DFT results

crystal; symmetry; case; experiment; theory; remark; calculated band gap [eV]
Janus SnSSe; P3m1; -; SnSSe (alloy, P-3m1): band gap 1.59 eV (nanostructure, diffuse reflectance); HSE06; -; 1.47
Zr2TiS6; C2/m; -; -; rev-vdW-DF2; -; 0.35
rock-salt KBr; Fm-3m; -; band gap 7.4 eV (rock salt, mostly low-temperature values); B3PW91; -; 5.95
WRu3; R-3m; -; -; PBE; -; 0.00
Sn2GeSiO8; P-4m2; -; -; PBEsol; -; 2.46
Al2AsSb; R3m; -; -; LDA; -; 0.57
gamma-WO3; -; -; band gap 2.6 eV (n-type); PBEsol; -; 1.17
CdZn3O4; Pm; -; CdZn3O4 (alloy, P63mc): band gap 2.46 eV (film, near-band-edge luminescence); PBEsol; -; 0.25
Ge4SSe3; P-1; -; GeS0.25Se0.75 (alloy, Pnma): band gap 1.27 eV (nanostructure, diffuse reflectance); HSE06@PBE; -; 1.42
PbCdS2; Cm; uniaxial [001] strain of -0.75%; -; HSE06@PBE; -; 1.59
Ag6ZnTl; P4/mmm; -; -; PBE; -; 0.00
LaOI; P4/nmm; -; band gap 4.82 eV (powder, diffuse reflectance); GW (G0W0@PBE); -; 5.42
LiAlPCl; P63mc; -; -; r2SCAN; -; 0.00
ZnTe; -; -; band gap 2.3 eV (bulk); GW (G0W0@LDA); -; 1.95
CdSnO2; P4/nmm; -; -; HSEsol; -; 1.38
Hf4CN2; I-4m2; under biaxial strain of -0.8% in the (100) plane; -; PBEsol; -; 0.00
cubic perovskite LiBaF3; -; -; optical gap 10.08 eV (single crystal, VUV absorption edge); GW (G0W0@PBE); -; 9.88
TaW3N4; Amm2; +1% biaxial strain in the (001) plane; -; PBE; -; 0.00
Ge3Si; P3m1; -; -; LAK; -; 0.88
SiGeO4; I41md; -; -; PBEsol; -; 3.02
GaAlSb2; Cm; shear strain of +2.25% between the [100] and [010] directions; -; PBE+D3(BJ); -; 0.00
AlInN2; R-3m; at the lattice parameters of ScInN2; Al0.5In0.5N (alloy, wurtzite, P63mc): optical gap 2.56 eV (film, sputtered on sapphire, degenerate n-type 10^20-10^21 cm-3, Burstein-Moss shifted); GW (G0W0@PBEsol); -; 1.45
CsMnBi; P4/nmm; -; -; HSE06; -; 1.12
CO2; P6222; under 6 GPa; -; GW (G0W0@PBE); -; 9.48
SrPbSn2O6; I-42m; -; -; AM05; -; 1.37
ScGe2SbTe5; P3m1; -; -; LDA; -; 0.41
Ti3SnO4; Imm2; -; -; GFN1-xTB (tight binding); doubtful: it relaxed to a cell whose proportions differ from the given one's by over 8%; 0.00
BeO; F-43m; -; BeO (P63mc): band gap 10.5 eV; HSE06; -; 8.65
Zn2GeSiN4; P21; -; -; PBEsol; -; 2.67
SiGe; R3m; -; Si0.5Ge0.5 (alloy, amorphous): optical gap 1.45 eV (film, hydrogenated a-Si,Ge:H, about 50 at.% Ge, glow discharge, Tauc plot); HSE06; -; 1.03
vacancy-ordered double perovskite Cs2SnCl6; -; +1.5% biaxial (001) strain at constant perpendicular cell length; unstrained Cs2SnCl6 (cubic vacancy-ordered double perovskite, Fm-3m): optical gap 3.97 eV (powder, UV-visible reflectance/absorption); GLLB-SC; -; 5.12
Zn4Te3S; P-43m; -2.4% biaxial (001) strain at constant perpendicular cell length; -; HSE06@PBE; -; 1.92